DFT results

Q: What does r2SCAN meta-GGA give for Co₁₂Pd₄N₃ [#139]?
A: The bulk modulus is 208 GPa.

Q: What does r2SCAN meta-GGA give for ordered Mg₀.₄Cd₀.₆S [#44]?
A: The bulk modulus is 60 GPa.

Q: What does r2SCAN meta-GGA give for DyPtAu [#63]?
A: The bulk modulus is 129 GPa.

Task: estimate the r2SCAN meta-GGA result for Zr3Cd2B4 [R-3m].
Answer: bulk modulus 137 GPa

Task: estimate the DFT (PBEsol) result for Ba₂Fe₃IrAs₄ [#21].
Answer: bulk modulus 88 GPa

Task: estimate the r2SCAN meta-GGA result for LiLa₂TaO₆ [#14].
Answer: bulk modulus 103 GPa

Q: What does DFT (PBEsol) give for ScHf₂O₆ [#189]?
A: The bulk modulus is 252 GPa.

Q: What does r2SCAN meta-GGA give for FeF4 [P21/c]?
A: The bulk modulus is 20 GPa.

Task: estimate the r2SCAN meta-GGA result for RuCuZn₂ [#63].
Answer: bulk modulus 169 GPa

Q: What does r2SCAN meta-GGA give for TiMnFeAl [#216]?
A: The bulk modulus is 112 GPa.

Q: What does r2SCAN meta-GGA give for BaMgSbBr [#129]?
A: The bulk modulus is 31 GPa.

Task: estimate the r²SCAN+rVV10 result for HBO₂ [#19].
Answer: bulk modulus 79 GPa

In experiments on ZrO2 (P21/c), the bulk modulus is 187 GPa (single crystal, average of single-crystal elastic constants from Brillouin scattering).
Task: estimate the r2SCAN meta-GGA result for ZrO2 [P-62m].
Answer: bulk modulus 278 GPa

Q: What does r2SCAN meta-GGA give for TiNi₆Si [#123]?
A: The bulk modulus is 226 GPa.

Q: What does r2SCAN meta-GGA give for Ca₆ZrSi₄ [#215]?
A: The bulk modulus is 37 GPa.

Task: estimate the r2SCAN meta-GGA result for MoMn2 [P63/mmc].
Answer: bulk modulus 107 GPa

Q: What does r²SCAN+rVV10 give for Y₆As₅S [#151]?
A: The bulk modulus is 86 GPa.

Task: estimate the r2SCAN meta-GGA result for CoNi [#227].
Answer: bulk modulus 220 GPa

Task: estimate the r²SCAN+U+rVV10 result for FeSbO₄ [#109].
Answer: bulk modulus 211 GPa

Task: estimate the r2SCAN meta-GGA result for ordered Ta₀.₅Nb₀.₅Os₄ [#38].
Answer: bulk modulus 350 GPa

Q: What does r2SCAN meta-GGA give for ScPt₃Al [#65]?
A: The bulk modulus is 196 GPa.

Q: What does r²SCAN+U give for YWO4 [P21/m]?
A: The bulk modulus is 115 GPa.

Task: estimate the r2SCAN meta-GGA result for SrHfO₃ [#62].
Answer: bulk modulus 167 GPa

Q: What does r2SCAN meta-GGA give for ordered Ta₀.₂₅Nb₀.₇₅BeB [#187]?
A: The bulk modulus is 240 GPa.